At the PBEsol level, Co<sub>Rh</sub> in tetragonal Y<sub>4</sub>Rh in I-42d (1/6 substitution) shows a density of electronic states g(E) within roughly 0.4 eV on either side of the Fermi level of 1.184 states/eV per atom, a spin polarization around the Fermi energy of 0.86 % and a largest local magnetic moment (spin contribution) of 0.039 μB. According to r²SCAN, neutral V<sub>Sc</sub> in monoclinic ScMnCo<sub>2</sub>C in P2/m (30 atoms per supercell) has a density of electronic states g(E) within roughly 0.4 eV on either side of the Fermi level of 0.511 states/eV per atom, a spin polarization around the Fermi energy of -0.56 %, a net spin magnetic moment per cell of 29.1 μB and a largest local magnetic moment (spin contribution) of 2.970 μB. According to vdW-DF2, Cd<sub>Zn</sub> in rhombohedral Sc<sub>4</sub>CoZnGa<sub>2</sub> in R-3m (1/4 substitution) has a density of electronic states g(E) within roughly 0.4 eV on either side of the Fermi level of 0.629 states/eV per atom, a spin polarization around the Fermi energy of 4.56 %, a net spin magnetic moment per cell of 2.556 μB and a largest local magnetic moment (spin contribution) of 1.089 μB. According to AM05, Cd<sub>Ti</sub> in tetragonal Ti<sub>4</sub>O<sub>5</sub> in I4/m (6.25% Cd substitution) has a density of electronic states g(E) within roughly 0.4 eV on either side of the Fermi level of 0.410 states/eV per atom. At the PBEsol level, tetragonal La<sub>12</sub>InSn<sub>3</sub> in P4/mmm shows a density of electronic states g(E) within roughly 0.4 eV on either side of the Fermi level of 1.183 states/eV per atom. According to HISS, In<sub>Ag</sub> (10-fold site) in triclinic SrAg<sub>8</sub>Ga<sub>4</sub> in P-1 (1/16 substitution) has a density of electronic states g(E) within roughly 0.4 eV on either side of the Fermi level of 0.246 states/eV per atom. At the r²SCAN level, W<sub>V</sub> (14-fold site) in rhombohedral V<sub>2</sub>Ru<sub>3</sub>Fe<sub>3</sub> in R3m (1/8 substitution) (remark: doubtful) shows a density of electronic states g(E) within roughly 0.4 eV on either side of the Fermi level of 0.542 states/eV per atom, a spin polarization around the Fermi energy of -20.82 %, a net spin magnetic moment per cell of 37.88 μB and a largest local magnetic moment (spin contribution) of 3.185 μB. Experimentally, RbMnAs (P4/nmm) has an ordered moment of 4.05 μB (powder, for Mn, 10.6 K, neutron diffraction). According to r²SCAN, tetragonal RbMnAs in P4/nmm has a density of electronic states g(E) within roughly 0.4 eV on either side of the Fermi level of 0.324 states/eV per atom and a largest local magnetic moment (spin contribution) of 3.780 μB. According to PBEsol, S<sub>O</sub> in orthorhombic CaCu<sub>3</sub>O<sub>4</sub> in Cmmm (25% S substitution) has a density of electronic states g(E) within roughly 0.4 eV on either side of the Fermi level of 0.299 states/eV per atom, a net spin magnetic moment per cell of 0.000 μB and a largest local magnetic moment (spin contribution) of 0.000 μB. At the r²SCAN level, tetragonal ordered CaTa<sub>1.5</sub>Nb<sub>0.5</sub>Ru<sub>3</sub> in I4mm shows a density of electronic states g(E) within roughly 0.4 eV on either side of the Fermi level of 0.529 states/eV per atom, a polycrystalline shear modulus in the Voigt-Reuss-Hill approximation of 81.99 GPa, a Young's modulus (Voigt–Reuss–Hill average) of 206.9 GPa, a ΔH<sub>mix</sub> relative to CaNb<sub>2</sub>Ru<sub>3</sub> (P4/mmm) and CaTa<sub>2</sub>Ru<sub>3</sub> (P4/mmm) of 0.669 meV per atom, a VRH Poisson's ratio of 0.262 and a longitudinal wave speed c<sub>L</sub> in a polycrystal of 4.885 km s⁻¹. At the PBEsol level, P<sub>N</sub> in hexagonal CrMo<sub>2</sub>CN<sub>2</sub> in P-6m2 (1/8 substitution) shows a density of electronic states g(E) within roughly 0.4 eV on either side of the Fermi level of 0.519 states/eV per atom, a spin polarization around the Fermi energy of 10.51 %, a net spin magnetic moment per cell of 0.364 μB and a largest local magnetic moment (spin contribution) of 1.472 μB. At the PBEsol level, F<sub>O</sub> in η-Ti<sub>4</sub>Ni<sub>2</sub>O (1/4 substitution) shows a density of electronic states g(E) within roughly 0.4 eV on either side of the Fermi level of 1.109 states/eV per atom, a spin polarization around the Fermi energy of 4.08 %, a net spin magnetic moment per cell of 3.252 μB and a largest local magnetic moment (spin contribution) of 0.130 μB.